Relaxed structures from a DFT study of interstitial Ti in AlF3 (R-3c)

They can include metastable forms and reference structures, such as a clean host or a free molecule. Learned potentials proposed many of the starting structures, and made any amorphous part.

A periodic cell (Al16F48Ti, charge +2, net moment 2 μB), relaxed in DD-RSH-CAM with forces of up to 0.21 eV/Å left:
65
Lattice="-4.884 -8.4593 0 -9.768 0 0 -4.884 -2.8198 -8.323" pbc="T T T"
Al -19.513 -11.263 -8.317
Al -14.679 -11.266 -8.318
Al -17.092 -7.078 -8.319
Al -12.21 -7.049 -8.289
F -14.351 -9.883 -7.273
F -9.461 -9.865 -7.299
F -16.024 -8.025 -7.299
F -11.12 -8.007 -7.314
F -13.586 -7.517 -7.319
F -8.69 -7.486 -7.276
F -7.013 -5.657 -7.274
F -11.93 -5.626 -7.315
F -13.594 -3.781 -7.273
F -8.719 -3.788 -7.274
F -11.149 -3.26 -7.301
F -6.249 -3.246 -7.274
Al -7.327 -4.23 -6.354
Al -14.673 -8.465 -6.272
Al -9.753 -8.474 -6.271
Al -12.205 -4.208 -6.271
F -15.726 -9.401 -5.206
F -10.856 -9.426 -5.229
F -13.301 -8.887 -5.22
F -8.414 -8.918 -5.209
F -10.072 -7.075 -5.219
F -14.943 -7.031 -5.234
F -13.256 -5.183 -5.217
F -10.829 -4.69 -5.233
F -12.488 -2.826 -5.21
F -8.367 -5.151 -5.127
F -6.01 -4.671 -5.125
F -7.603 -2.868 -5.125
Al -17.095 -9.869 -4.198
Al -12.218 -9.749 -4.195
Al -14.545 -5.694 -4.196
Al -9.87 -5.705 -4.197
Ti -7.328 -4.229 -3.328
F -7.05 -8.46 -3.136
F -11.897 -8.444 -3.109
F -13.575 -6.624 -3.11
F -8.662 -6.527 -3.135
F -11.16 -6.081 -3.112
F -6.256 -6.081 -3.131
F -9.465 -4.231 -3.133
F -4.669 -4.238 -3.133
F -11.131 -2.356 -3.136
F -6.262 -2.379 -3.127
F -8.653 -1.92 -3.136
F -3.805 -1.874 -3.139
Al -7.335 -7.137 -2.046
Al -12.21 -7.049 -2.042
Al -9.84 -2.768 -2.047
Al -4.804 -2.783 -2.046
F -7.574 -5.608 -1.125
F -6.003 -3.755 -1.118
F -8.394 -3.324 -1.127
F -13.272 -8.027 -1.039
F -8.412 -8.014 -1.021
F -10.832 -7.479 -1.041
F -5.951 -7.508 -1.048
F -12.526 -5.639 -1.042
F -10.85 -3.782 -1.047
F -3.502 -3.275 -1.023
F -10.061 -1.397 -1.021
F -5.174 -1.399 -1.049

A periodic cell (Al16F48Ti, net moment 2 μB), relaxed in DD-RSH-CAM with forces of up to 0.13 eV/Å left:
65
Lattice="-4.884 -8.4593 0 -9.768 0 0 -4.884 -2.8198 -8.323" pbc="T T T"
Al -12.209 -7.049 -8.318
F -6.811 -5.652 -7.57
F -8.817 -3.969 -7.581
F -6.352 -3.074 -7.568
F -9.467 -9.843 -7.336
F -16.002 -8.029 -7.336
F -11.118 -7.993 -7.313
F -13.574 -7.526 -7.316
F -11.941 -5.633 -7.31
F -11.163 -3.279 -7.339
F -14.349 -9.901 -7.199
F -8.674 -7.475 -7.2
F -13.608 -3.772 -7.198
Al -7.333 -4.229 -6.684
Al -9.817 -8.492 -6.232
Al -14.655 -8.402 -6.232
Al -12.156 -4.255 -6.231
F -10.96 -9.514 -5.273
F -14.968 -6.9 -5.276
F -10.698 -4.736 -5.275
F -15.748 -9.309 -5.186
F -8.482 -8.984 -5.189
F -12.396 -2.853 -5.189
F -13.301 -8.596 -5.09
F -10.323 -7.223 -5.088
F -13.003 -5.325 -5.086
F -8.41 -5.885 -4.897
F -5.362 -4.355 -4.912
F -8.213 -2.463 -4.902
Al -17.093 -9.869 -4.181
Ti -7.332 -4.226 -4.198
Al -12.304 -9.682 -4.11
Al -9.884 -5.815 -4.109
Al -14.444 -5.653 -4.112
F -7.132 -8.433 -3.151
F -6.329 -6.016 -3.215
F -9.373 -4.203 -3.212
F -6.279 -2.471 -3.215
F -3.785 -1.957 -3.154
F -11.752 -8.404 -3.067
F -13.615 -6.769 -3.066
F -11.267 -5.974 -3.067
F -11.065 -2.297 -3.15
F -8.913 -6.65 -2.814
F -4.443 -4.388 -2.824
F -8.63 -1.644 -2.814
Al -7.341 -7.061 -2.071
Al -9.771 -2.8 -2.071
Al -4.866 -2.825 -2.073
Al -12.212 -7.048 -2.02
F -5.83 -7.483 -1.232
F -10.889 -3.899 -1.231
F -5.259 -1.304 -1.238
F -13.185 -8.097 -0.996
F -10.816 -7.367 -0.997
F -12.632 -5.68 -0.998
F -7.528 -5.634 -1.05
F -6.003 -3.699 -1.046
F -8.442 -3.348 -1.047
F -3.56 -3.22 -0.952
F -8.334 -7.993 -0.948
F -10.082 -1.474 -0.947
Al -14.609 -8.448 -0.039
Al -9.8 -8.427 -0.042
Al -12.222 -4.272 -0.04

A periodic cell (Al16F48Ti, charge -3, net moment 1 μB), relaxed in DD-RSH-CAM with forces of up to 0.21 eV/Å left:
65
Lattice="-4.884 -8.4593 0 -9.768 0 0 -4.884 -2.8198 -8.323" pbc="T T T"
F -8.755 -3.886 -7.708
F -6.242 -3.176 -7.495
F -9.538 -9.723 -7.303
F -11.272 -7.941 -7.26
F -13.6 -7.494 -7.288
F -12.008 -5.581 -7.295
F -13.572 -3.649 -7.337
F -11.148 -3.242 -7.324
F -14.265 -9.958 -7.242
F -16.014 -8.353 -7.244
F -8.92 -7.316 -7.114
Al -7.245 -5.778 -6.265
Al -12.253 -4.148 -6.292
Al -14.621 -8.512 -6.242
Al -9.879 -8.349 -6.218
F -8.628 -5.141 -5.314
F -12.554 -2.717 -5.326
F -10.925 -9.363 -5.197
F -15.725 -9.35 -5.17
F -8.566 -8.964 -5.199
F -13.283 -8.864 -5.205
F -14.678 -7.046 -5.203
F -7.236 -7.047 -5.18
F -13.327 -5.049 -5.218
F -6.036 -4.84 -5.189
F -10.962 -4.63 -5.217
F -10.236 -7.031 -5.08
F -7.765 -2.751 -5.132
Al -7.393 -9.785 -4.239
Al -9.829 -5.559 -4.179
Al -4.889 -5.608 -4.186
Al -7.432 -1.451 -4.181
F -11.169 -2.327 -3.391
F -11.186 -6.034 -3.167
F -4.668 -4.175 -3.164
F -9.504 -4.137 -3.235
F -3.881 -1.825 -3.215
F -7.103 -8.457 -3.082
F -12.009 -8.419 -3.117
F -13.573 -6.492 -3.112
F -8.714 -6.49 -3.143
F -6.209 -6.076 -3.112
F -6.332 -2.357 -3.148
F -8.789 -1.782 -3.071
Al -12.208 -6.965 -2.098
Al -7.353 -6.964 -2.142
Al -9.967 -2.802 -2.096
Al -4.976 -2.75 -2.137
F -5.356 -1.273 -1.242
F -8.444 -7.908 -1.14
F -10.915 -7.517 -1.059
F -5.957 -7.372 -1.126
F -7.516 -5.57 -1.088
F -12.404 -5.52 -1.122
F -8.418 -3.194 -1.064
F -3.668 -3.083 -1.142
F -9.982 -1.158 -1.115
F -13.291 -7.808 -1.008
F -9.918 -5.359 -0.99
F -6.018 -3.686 -1.039
Al -11.166 -4.406 -0.351
Ti -2.149 -2.054 -0.202
Al -9.796 -8.424 -0.074
Al -4.891 -8.276 -0.012
Al -7.399 -4.169 -0.042

A periodic cell (Al16F48Ti, charge -4, net moment 2 μB), relaxed in DD-RSH-CAM:
65
Lattice="-4.884 -8.4593 0 -9.768 0 0 -4.884 -2.8198 -8.323" pbc="T T T"
Al -17.023 -7.068 -8.259
F -13.436 -3.793 -7.552
F -14.377 -9.969 -7.266
F -8.473 -3.805 -7.347
F -6.068 -3.455 -7.296
F -9.6 -9.935 -7.174
F -16.013 -8.014 -7.193
F -13.616 -7.564 -7.183
F -8.628 -7.567 -7.209
F -11.105 -8.023 -7.14
F -7.001 -5.713 -7.149
F -16.899 -10.397 -6.97
F -11.846 -5.332 -6.763
Al -11.719 -3.586 -6.533
Al -14.589 -8.517 -6.237
Al -9.741 -8.479 -6.162
Al -7.24 -4.214 -6.209
F -7.5 -2.759 -5.323
F -9.984 -6.946 -5.226
F -15.667 -9.466 -5.075
F -10.801 -9.353 -5.118
F -13.273 -8.977 -5.134
F -8.376 -8.922 -5.139
F -14.981 -7.13 -5.082
F -8.303 -5.151 -5.118
F -5.951 -4.699 -5.128
F -10.521 -4.267 -5.129
F -13.325 -5.238 -4.982
F -12.503 -2.949 -5.015
Al -9.764 -5.53 -4.189
Al -4.867 -5.646 -4.09
Al -12.187 -1.481 -4.145
Al -7.324 -1.351 -3.95
F -11.831 -8.06 -3.499
F -8.913 -2.131 -3.486
F -6.123 -2.489 -3.41
F -8.734 -6.641 -3.151
F -11.183 -5.877 -3.218
F -7.026 -8.504 -3.124
F -6.307 -6.155 -3.128
F -3.772 -1.85 -3.106
F -13.644 -6.604 -3.001
F -4.624 -4.229 -2.991
F -11.206 -2.451 -3.019
F -9.422 -4.349 -2.94
Al -7.383 -7.122 -2.1
Al -12.162 -6.973 -2.148
Al -9.752 -2.827 -2.094
F -7.489 -1.168 -2.115
Al -4.882 -2.705 -1.97
F -10.788 -7.495 -1.246
F -9.991 -1.3 -1.223
F -8.462 -8.05 -1.096
F -7.541 -5.705 -1.084
F -12.266 -5.583 -1.054
F -8.456 -3.166 -1.077
F -13.319 -7.759 -1.016
F -6.105 -7.673 -0.998
F -3.389 -3.296 -0.985
F -5.004 -5.587 -0.902
F -10.78 -3.679 -0.916
Al -6.269 -4.612 -0.475
Ti -6.809 -2.076 -0.428
Al -4.956 -0.272 -0.087
Al -14.594 -8.427 -0.04

A periodic cell (Al16F48Ti, charge -3, net moment 3 μB), relaxed in DD-RSH-CAM:
65
Lattice="-4.884 -8.4593 0 -9.768 0 0 -4.884 -2.8198 -8.323" pbc="T T T"
F -8.807 -3.858 -7.592
F -6.245 -3.162 -7.578
F -14.289 -9.928 -7.27
F -9.561 -9.708 -7.318
F -13.594 -7.462 -7.272
F -11.992 -5.559 -7.323
F -13.584 -3.634 -7.326
F -11.185 -3.199 -7.325
F -16.003 -8.275 -7.224
F -11.249 -7.914 -7.238
F -8.89 -7.288 -7.025
Al -7.318 -5.958 -6.287
Al -12.26 -4.15 -6.293
Al -14.617 -8.516 -6.237
Al -9.877 -8.368 -6.194
F -13.254 -8.895 -5.259
F -8.614 -5.192 -5.32
F -6.066 -4.936 -5.281
F -12.532 -2.762 -5.259
F -15.711 -9.404 -5.165
F -10.909 -9.375 -5.181
F -8.552 -9.022 -5.225
F -14.671 -7.1 -5.154
F -13.34 -5.081 -5.249
F -10.949 -4.653 -5.243
F -7.686 -2.78 -5.161
F -7.234 -7.135 -5.123
F -10.226 -7.062 -5.034
Al -7.388 -9.795 -4.213
Al -9.826 -5.556 -4.17
Al -4.921 -5.612 -4.212
Al -7.429 -1.463 -4.208
F -4.739 -4.13 -3.269
F -11.209 -2.296 -3.258
F -11.196 -6.007 -3.172
F -9.536 -4.128 -3.228
F -8.796 -1.83 -3.168
F -3.911 -1.79 -3.211
F -7.109 -8.452 -3.072
F -12.065 -8.394 -3.131
F -8.727 -6.483 -3.104
F -13.591 -6.427 -3.083
F -6.241 -6.045 -3.116
F -6.366 -2.312 -3.108
Al -4.998 -2.758 -2.161
Al -7.349 -6.965 -2.129
Al -12.207 -6.935 -2.101
Al -9.906 -2.751 -2.04
F -9.814 -1.073 -1.265
F -5.925 -7.345 -1.158
F -3.688 -3.166 -1.23
F -5.33 -1.306 -1.191
F -8.411 -7.95 -1.107
F -10.873 -7.519 -1.111
F -12.368 -5.488 -1.109
F -6.013 -3.724 -1.056
F -8.362 -3.186 -1.095
F -13.24 -7.733 -0.954
F -7.531 -5.594 -1.045
F -9.925 -5.321 -0.959
Al -11.166 -4.331 -0.364
Ti -2.282 -2.015 -0.184
Al -9.809 -8.424 -0.063
Al -4.874 -8.278 -0.052
Al -7.387 -4.17 -0.035

A periodic cell (Al16F48Ti, charge -1, net moment 1 μB), relaxed in DD-RSH-CAM with forces of up to 0.26 eV/Å left:
65
Lattice="-4.884 -8.4593 0 -9.768 0 0 -4.884 -2.8198 -8.323" pbc="T T T"
Al -16.983 -7.083 -8.275
Ti -7.324 -4.478 -8.311
F -9.07 -3.937 -7.471
F -6.263 -2.953 -7.495
F -9.394 -9.792 -7.386
F -15.967 -8.213 -7.358
F -13.585 -7.547 -7.384
F -8.744 -7.539 -7.386
F -11.329 -3.172 -7.408
F -14.333 -9.935 -7.274
F -11.148 -7.97 -7.302
F -11.986 -5.614 -7.327
F -13.657 -3.763 -7.273
Al -14.611 -8.492 -6.263
Al -9.765 -8.449 -6.279
Al -12.246 -4.202 -6.284
Al -7.162 -5.516 -6.108
F -8.448 -9.021 -5.271
F -14.712 -7.028 -5.263
F -7.259 -6.962 -5.296
F -10.891 -4.691 -5.276
F -15.689 -9.391 -5.175
F -10.84 -9.381 -5.247
F -13.248 -8.835 -5.231
F -10.044 -7.043 -5.224
F -13.25 -5.131 -5.169
F -8.538 -5.045 -5.164
F -12.456 -2.81 -5.225
F -7.743 -2.727 -5.17
F -5.908 -4.756 -5.13
Al -12.236 -9.89 -4.237
Al -7.337 -9.845 -4.213
Al -9.808 -5.619 -4.193
Al -14.593 -5.657 -4.142
F -11.891 -8.449 -3.151
F -11.181 -6.059 -3.186
F -9.501 -4.188 -3.197
F -6.296 -2.401 -3.186
F -3.852 -1.854 -3.218
F -7.106 -8.469 -3.131
F -13.576 -6.621 -3.102
F -8.743 -6.551 -3.07
F -6.22 -6.095 -3.131
F -4.582 -4.243 -3.103
F -11.167 -2.323 -3.115
F -8.726 -1.757 -3.067
Al -4.948 -2.776 -2.169
Al -12.194 -7.038 -2.12
Al -7.32 -7.036 -2.136
Al -9.756 -2.83 -2.145
F -5.849 -7.489 -1.234
F -10.79 -3.916 -1.222
F -3.565 -3.125 -1.163
F -5.318 -1.288 -1.248
F -13.212 -8.055 -1.067
F -10.797 -7.372 -1.103
F -7.565 -5.651 -1.067
F -12.523 -5.618 -1.084
F -5.971 -3.723 -1.057
F -8.396 -3.279 -1.097
F -8.346 -8.053 -1.025
F -10.133 -1.464 -0.999
Al -9.888 -8.426 -0.053
Al -14.607 -8.369 -0.043
Al -7.328 -4.222 -0.037

A periodic cell (Al16F48Ti, charge -1, net moment 3 μB), relaxed in DD-RSH-CAM with forces of up to 0.34 eV/Å left:
65
Lattice="-4.884 -8.4593 0 -9.768 0 0 -4.884 -2.8198 -8.323" pbc="T T T"
Al -17.01 -7.083 -8.305
F -9.084 -3.937 -7.451
F -9.37 -9.774 -7.392
F -15.971 -8.175 -7.362
F -13.584 -7.552 -7.384
F -8.738 -7.52 -7.372
F -11.341 -3.17 -7.411
F -6.235 -2.933 -7.448
F -14.348 -9.929 -7.28
F -11.143 -7.968 -7.303
F -11.99 -5.614 -7.327
F -13.657 -3.763 -7.267
Al -14.614 -8.493 -6.268
Al -9.766 -8.451 -6.277
Al -12.245 -4.2 -6.286
Al -7.173 -5.549 -6.109
F -10.845 -9.388 -5.255
F -8.461 -9.034 -5.258
F -14.702 -7.026 -5.271
F -7.261 -6.992 -5.286
F -10.888 -4.689 -5.279
F -15.698 -9.385 -5.18
F -13.251 -8.844 -5.236
F -10.04 -7.044 -5.218
F -13.25 -5.127 -5.168
F -8.539 -5.04 -5.183
F -5.92 -4.768 -5.164
F -12.453 -2.813 -5.22
F -7.744 -2.735 -5.168
Al -7.335 -9.849 -4.209
Al -14.596 -5.656 -4.151
Al -9.808 -5.612 -4.194
Al -7.353 -1.438 -4.239
F -11.889 -8.453 -3.158
F -11.179 -6.058 -3.186
F -9.506 -4.182 -3.197
F -6.285 -2.397 -3.184
F -3.836 -1.868 -3.198
F -7.108 -8.475 -3.122
F -13.576 -6.622 -3.109
F -8.741 -6.543 -3.071
F -6.222 -6.096 -3.139
F -4.595 -4.244 -3.114
F -11.161 -2.322 -3.115
F -8.72 -1.76 -3.066
Al -4.943 -2.787 -2.159
Al -12.193 -7.046 -2.125
Al -7.319 -7.032 -2.136
Al -9.757 -2.82 -2.138
F -5.858 -7.487 -1.223
F -10.794 -3.905 -1.198
F -5.301 -1.298 -1.244
F -13.21 -8.052 -1.068
F -10.793 -7.383 -1.109
F -7.564 -5.652 -1.065
F -12.526 -5.627 -1.09
F -5.976 -3.725 -1.056
F -8.401 -3.281 -1.092
F -3.565 -3.174 -1.147
F -8.342 -8.053 -1.02
F -10.116 -1.438 -1.014
Al -14.602 -8.363 -0.032
Al -9.892 -8.437 -0.043
Al -7.329 -4.222 -0.035
Ti -2.425 -1.594 -0.043

A periodic cell (Al16F48Ti, charge +1, net moment 1 μB), relaxed in DD-RSH-CAM:
65
Lattice="-4.884 -8.4593 0 -9.768 0 0 -4.884 -2.8198 -8.323" pbc="T T T"
Al -12.21 -7.049 -8.317
F -6.872 -5.671 -7.418
F -8.802 -3.904 -7.42
F -6.307 -3.114 -7.42
F -9.453 -9.843 -7.331
F -16.011 -8.043 -7.331
F -11.118 -7.999 -7.314
F -13.58 -7.525 -7.318
F -11.938 -5.63 -7.312
F -11.171 -3.265 -7.335
F -14.343 -9.906 -7.208
F -8.674 -7.468 -7.212
F -13.618 -3.776 -7.209
Al -7.327 -4.229 -6.645
Al -9.795 -8.484 -6.243
Al -14.661 -8.424 -6.243
Al -12.175 -4.239 -6.243
F -10.914 -9.488 -5.259
F -14.968 -6.951 -5.261
F -10.745 -4.708 -5.26
F -15.737 -9.347 -5.189
F -8.455 -8.955 -5.193
F -12.435 -2.843 -5.194
F -13.303 -8.669 -5.118
F -10.259 -7.187 -5.117
F -13.066 -5.288 -5.115
F -8.44 -5.635 -5.035
F -5.553 -4.494 -5.036
F -7.988 -2.561 -5.034
Al -17.094 -9.869 -4.181
Al -12.274 -9.691 -4.141
Al -9.891 -5.783 -4.141
Al -14.466 -5.675 -4.141
Ti -7.327 -4.229 -3.962
F -6.331 -6.026 -3.201
F -9.379 -4.195 -3.199
F -6.272 -2.47 -3.198
F -11.777 -8.416 -3.076
F -7.099 -8.445 -3.135
F -13.611 -6.742 -3.076
F -11.245 -5.991 -3.078
F -11.092 -2.322 -3.136
F -3.793 -1.926 -3.14
F -8.838 -6.639 -2.939
F -4.487 -4.334 -2.938
F -8.659 -1.715 -2.938
Al -7.342 -7.085 -2.058
Al -9.791 -2.788 -2.058
Al -4.846 -2.815 -2.058
Al -12.21 -7.049 -2.031
F -5.872 -7.499 -1.157
F -10.884 -3.855 -1.155
F -5.22 -1.333 -1.159
F -7.557 -5.632 -1.072
F -5.993 -3.726 -1.066
F -8.425 -3.325 -1.069
F -13.198 -8.094 -1.015
F -8.352 -8.012 -0.952
F -10.811 -7.382 -1.016
F -12.62 -5.67 -1.016
F -3.533 -3.226 -0.956
F -10.091 -1.447 -0.954
Al -14.597 -8.439 -0.026
Al -9.814 -8.421 -0.026
Al -12.221 -4.288 -0.026

A periodic cell (Al16F48Ti, charge +4), relaxed in HSE06 with forces of up to 0.41 eV/Å left:
65
Lattice="-4.884 -8.4593 0 -9.768 0 0 -4.884 -2.8198 -8.323" pbc="T T T"
Al -12.157 -7.072 -8.292
Al -9.791 -2.824 -8.311
F -11.118 -8.264 -7.365
F -16.068 -8.017 -7.324
F -8.707 -7.563 -7.299
F -6.696 -5.01 -7.28
Ti -5.336 -3.508 -7.287
F -11.284 -3.235 -7.334
F -14.288 -9.914 -7.208
F -13.563 -7.431 -7.25
F -11.62 -5.783 -7.178
F -13.546 -4.362 -7.194
F -8.992 -3.998 -7.205
F -9.464 -10.325 -7.141
F -6.943 -2.665 -6.981
Al -14.656 -8.432 -6.261
Al -9.774 -8.513 -6.23
Al -11.999 -4.389 -6.161
Al -7.727 -4.088 -6.058
F -5.713 -4.117 -5.413
F -15.088 -6.902 -5.317
F -10.792 -9.598 -5.225
F -15.698 -9.456 -5.178
F -8.36 -8.929 -5.195
F -10.19 -7.114 -5.235
F -8.226 -5.458 -5.164
F -12.585 -2.962 -5.236
F -13.276 -8.82 -5.11
F -10.585 -4.587 -5.149
F -13.099 -5.379 -5.033
F -8.038 -2.856 -4.837
Al -12.154 -9.819 -4.163
Al -9.717 -5.796 -4.16
Al -14.645 -5.619 -4.179
Al -12.201 -1.565 -4.232
F -6.406 -5.921 -3.276
F -11.73 -8.441 -3.151
F -8.756 -6.912 -3.151
F -11.195 -6.006 -3.167
F -13.865 -7.012 -3.118
F -9.236 -4.4 -3.081
F -4.507 -4.271 -3.101
F -11.117 -2.563 -3.136
F -6.354 -2.433 -3.094
F -3.763 -1.81 -3.091
F -6.523 -8.486 -2.968
F -9.025 -1.431 -2.832
Al -14.661 -8.346 -2.116
Al -12.022 -7.086 -2.066
Al -9.743 -3.068 -2.121
Al -4.889 -2.806 -2.056
Al -7.396 -6.927 -2.045
F -13.179 -8.14 -1.168
F -5.813 -7.149 -1.188
F -12.674 -5.701 -1.193
F -7.826 -5.551 -1.081
F -5.923 -3.864 -1.056
F -5.268 -1.348 -1.103
F -8.253 -8.088 -0.969
F -10.689 -7.313 -1.004
F -10.835 -3.798 -0.975
F -8.396 -3.106 -1.003
F -3.482 -3.184 -0.939
F -10.339 -1.087 -0.804
Al -12.286 -4.391 -0.11

A periodic cell (Al16F48Ti, charge -4, net moment 2 μB), relaxed in HSE06 with forces of up to 0.18 eV/Å left:
65
Lattice="-4.884 -8.4593 0 -9.768 0 0 -4.884 -2.8198 -8.323" pbc="T T T"
Al -17.02 -7.048 -8.256
F -13.477 -3.869 -7.512
F -14.297 -9.987 -7.263
F -8.525 -3.934 -7.339
F -6.133 -3.347 -7.292
F -9.529 -9.909 -7.179
F -16.066 -8.091 -7.201
F -13.673 -7.473 -7.203
F -8.678 -7.449 -7.207
F -11.188 -8.087 -7.128
F -6.851 -5.708 -7.145
F -16.861 -10.424 -6.985
F -11.764 -5.397 -6.748
Al -11.702 -3.618 -6.529
Al -14.591 -8.509 -6.25
Al -9.758 -8.457 -6.166
Al -7.236 -4.219 -6.201
F -7.608 -2.751 -5.33
F -8.33 -8.835 -5.159
F -10.082 -6.924 -5.24
F -15.628 -9.543 -5.08
F -10.754 -9.437 -5.108
F -13.233 -8.879 -5.12
F -15.091 -7.133 -5.086
F -8.254 -5.245 -5.118
F -5.876 -4.602 -5.135
F -10.469 -4.181 -5.14
F -13.26 -5.369 -5.001
F -12.599 -2.975 -5.026
Al -9.765 -5.527 -4.194
Al -12.204 -1.487 -4.153
Al -14.621 -5.652 -4.096
Al -7.32 -1.361 -3.954
F -11.698 -8.05 -3.483
F -8.983 -2.071 -3.498
F -6.19 -2.602 -3.41
F -8.792 -6.729 -3.159
F -11.229 -5.769 -3.219
F -6.929 -8.501 -3.137
F -6.359 -6.058 -3.134
F -3.842 -1.741 -3.108
F -13.692 -6.722 -3.002
F -9.304 -4.359 -2.953
F -4.498 -4.226 -3
F -11.276 -2.542 -3.012
Al -7.391 -7.121 -2.106
Al -12.144 -6.962 -2.147
Al -9.764 -2.839 -2.098
F -7.486 -1.158 -2.112
Al -4.895 -2.714 -1.945
F -10.722 -7.393 -1.222
F -10.072 -1.314 -1.208
F -8.405 -8.163 -1.105
F -7.63 -5.702 -1.067
F -12.358 -5.554 -1.071
F -13.267 -7.783 -0.974
F -6.068 -7.616 -1.011
F -3.323 -3.173 -0.978
F -8.454 -3.148 -1.047
F -5.029 -5.516 -0.914
F -10.728 -3.788 -0.933
Al -6.334 -4.561 -0.459
Ti -6.788 -2.084 -0.415
Al -4.966 -0.297 -0.108
Al -14.59 -8.43 -0.029

A periodic cell (Al16F48Ti, charge +1, net moment 3 μB), relaxed in HSE06 with forces of up to 0.10 eV/Å left:
65
Lattice="-4.884 -8.4593 0 -9.768 0 0 -4.884 -2.8198 -8.323" pbc="T T T"
Al -19.521 -11.275 -8.314
Al -14.664 -11.268 -8.314
Al -7.331 -7.065 -8.314
F -14.225 -9.878 -7.265
F -9.341 -9.869 -7.289
F -16.088 -8.126 -7.289
F -11.187 -8.113 -7.31
F -13.644 -7.405 -7.311
F -8.755 -7.379 -7.267
F -11.802 -5.632 -7.309
F -6.892 -5.649 -7.28
F -13.654 -3.892 -7.266
F -8.774 -3.897 -7.28
F -11.205 -3.154 -7.291
F -6.316 -3.143 -7.282
Al -14.661 -8.454 -6.264
Al -9.769 -8.469 -6.264
Al -12.202 -4.225 -6.264
Al -7.327 -4.23 -6.332
F -15.661 -9.506 -5.204
F -10.799 -9.521 -5.224
F -8.356 -8.809 -5.205
F -13.229 -8.73 -5.201
F -10.244 -7.09 -5.202
F -15.055 -7.034 -5.226
F -8.392 -5.359 -5.234
F -13.157 -5.325 -5.2
F -10.774 -4.592 -5.225
F -5.815 -4.587 -5.234
F -12.612 -2.831 -5.206
F -7.771 -2.741 -5.234
Al -17.094 -9.869 -4.184
Al -12.219 -9.741 -4.174
Al -14.537 -5.695 -4.173
Al -9.874 -5.711 -4.173
Ti -7.327 -4.229 -3.663
F -6.93 -8.47 -3.124
F -11.768 -8.42 -3.102
F -13.62 -6.748 -3.102
F -8.761 -6.695 -3.128
F -6.246 -6.068 -3.113
F -11.246 -5.98 -3.103
F -9.459 -4.248 -3.111
F -4.475 -4.239 -3.127
F -11.197 -2.454 -3.125
F -6.277 -2.374 -3.111
F -8.745 -1.756 -3.129
F -3.854 -1.766 -3.126
Al -7.331 -7.108 -2.053
Al -9.817 -2.786 -2.053
Al -4.831 -2.794 -2.052
Al -12.21 -7.049 -2.027
F -7.716 -5.655 -1.058
F -5.895 -3.854 -1.056
F -8.366 -3.178 -1.058
F -13.203 -8.14 -1.021
F -8.341 -8.131 -1.021
F -10.768 -7.364 -1.023
F -5.889 -7.412 -1.035
F -12.659 -5.642 -1.023
F -10.8 -3.882 -1.034
F -3.439 -3.158 -1.022
F -10.197 -1.398 -1.023
F -5.288 -1.393 -1.036
Al -7.326 -4.229 -0.004

A periodic cell (Al16F48Ti, charge -3, net moment 1 μB), relaxed in HSE06 with forces of up to 0.22 eV/Å left:
65
Lattice="-4.884 -8.4593 0 -9.768 0 0 -4.884 -2.8198 -8.323" pbc="T T T"
Al -9.761 -11.07 -8.319
F -8.819 -3.983 -7.659
F -6.296 -3.067 -7.48
F -14.178 -9.943 -7.287
F -9.385 -9.702 -7.303
F -11.309 -8.055 -7.27
F -13.639 -7.404 -7.297
F -11.864 -5.584 -7.298
F -13.637 -3.767 -7.339
F -11.207 -3.125 -7.317
F -16.054 -8.397 -7.219
F -8.973 -7.213 -7.116
Al -7.224 -5.75 -6.296
Al -12.252 -4.149 -6.293
Al -14.603 -8.524 -6.245
Al -9.876 -8.34 -6.215
F -8.62 -5.136 -5.318
F -12.695 -2.715 -5.335
F -15.657 -9.462 -5.153
F -10.857 -9.484 -5.212
F -8.524 -8.881 -5.185
F -13.185 -8.792 -5.249
F -14.706 -7.07 -5.184
F -7.207 -7.013 -5.172
F -13.236 -5.162 -5.21
F -5.96 -4.748 -5.227
F -10.911 -4.505 -5.206
F -7.89 -2.749 -5.189
F -10.35 -7.026 -5.078
Al -7.397 -9.804 -4.231
Al -4.875 -5.606 -4.186
Al -9.839 -5.546 -4.177
Al -7.441 -1.48 -4.204
F -11.279 -2.475 -3.374
F -11.259 -5.933 -3.174
F -4.535 -4.163 -3.185
F -9.411 -4.144 -3.193
F -6.398 -2.492 -3.163
F -3.959 -1.708 -3.202
F -6.969 -8.466 -3.085
F -11.918 -8.441 -3.139
F -13.645 -6.59 -3.069
F -8.776 -6.589 -3.135
F -6.272 -5.948 -3.118
F -8.856 -1.715 -3.089
Al -12.205 -6.982 -2.099
Al -7.333 -6.971 -2.148
Al -9.981 -2.819 -2.06
Al -4.984 -2.762 -2.144
F -3.627 -3.027 -1.16
F -5.481 -1.32 -1.21
F -8.36 -8.037 -1.134
F -10.82 -7.476 -1.111
F -5.874 -7.237 -1.119
F -7.623 -5.588 -1.085
F -12.497 -5.546 -1.08
F -5.954 -3.815 -1.056
F -8.361 -3.106 -1.058
F -10.094 -1.092 -1.139
F -13.198 -7.934 -0.985
F -9.975 -5.291 -1.003
Al -11.252 -4.369 -0.311
Ti -2.111 -2.029 -0.207
Al -9.793 -8.456 -0.069
Al -7.382 -4.171 -0.042
